B20 PtAl(001) (space group P2_13, #198), 4.9-Å-thick slab / PBE / workfunction: 4.7 eV
B2 LiPd(110), 8.3-Å-thick slab / revPBE / workfunction: 3.8 eV
PtTe (space group R-3m, #166), ultrathin sheet, layer count 2 / rev-vdW-DF2 / workfunction: 4.8 eV
FeNiSi4 (space group R-3m), (11-20) surface, 7.6 Å film / PBE (remark: doubtful) / workfunction: 4.8 eV
CoAu3Cu2Sn6(10-10) (space group P-3m1, #164), 10.8-Å-thick slab / r2SCAN / workfunction: 4.4 eV
MoS2, I substituting for S in a sheet, 7.14% I / HSE03 (remark: doubtful) / workfunction: 4.7 eV
LaCuSb2(100) (space group P4/nmm, #129), 4.3-Å-thick slab / PBE+D3 / workfunction: 4.1 eV
FeSe, Se-site As in a sheet, 5.56% As-doped / LDA (remark: doubtful) / workfunction: 4.4 eV
orthorhombic NiGe(100), 5.4-Å-thick slab / PBE / workfunction: 4.4 eV
Sc2Ta2GaAs(110) (space group F222, #22), 4.5-Å-thick slab / PBE / workfunction: 3.8 eV
Au (space group Fm-3m), (311) surface, 3.7 Å film / r2SCAN+D4 / workfunction: 5.2 eV [measured: Au (Fm-3m): work function = 5.1 eV (approximate)]
orthorhombic PdSn(010), 4.0-Å-thick slab / LDA / workfunction: 4.7 eV
hexagonal WN(11-20) (space group P-6m2, #187), 8.6-Å-thick slab / revPBE / workfunction: 4.2 eV [measured: WN (phase not stated): work function = 5 eV (capacitor top electrode material)]
TiAl4, (001) film, about 10 Å thick ({310} on the underlying cubic axes) / PBE+rVV10L / workfunction: 3.8 eV
C49 ZrSi2(001), 9.1-Å-thick slab / PBE / workfunction: 4.1 eV [measured: ZrSi2 (Cmcm): work function = 3.8 eV (298 K)]
PbSnSe3 (space group P3m1), sheet, 2 layers / rev-vdW-DF2 (remark: doubtful) / workfunction: 5.9 eV
HfTi4N5 (space group Immm), (001) surface, 7.6 Å film / PBE / workfunction: 3.0 eV
NiFe(100) (space group C2/m, #12), 12.4-Å-thick slab / PBE / workfunction: 4.9 eV
delafossite PdCoO2(11-20), 4.2-Å-thick slab / LDA / workfunction: 5.0 eV [measured: PdCoO2 (R-3m): work function = 7.8 eV (single crystal, (0001) face, scanning tunnelling microscopy)]
Nb2AsP (space group Imm2), (100) surface, 5.0 Å film / PBEsol / workfunction: 4.6 eV
Pb, (0001) film, about 12 Å thick, with Ge for the outermost Pb / PBE / workfunction: 4.6 eV
CoCuAl2 (space group Pmc21), (010) surface, 10.2 Å film / vdW-DF-C09 / workfunction: 4.3 eV
CoNiSi2(110) (space group Pmm2, #25), 8.6-Å-thick slab / LDA / workfunction: 5.1 eV
SrNi2Ge2(101) (space group I4/mmm, #139), 7.7-Å-thick slab / PBEsol / workfunction: 4.3 eV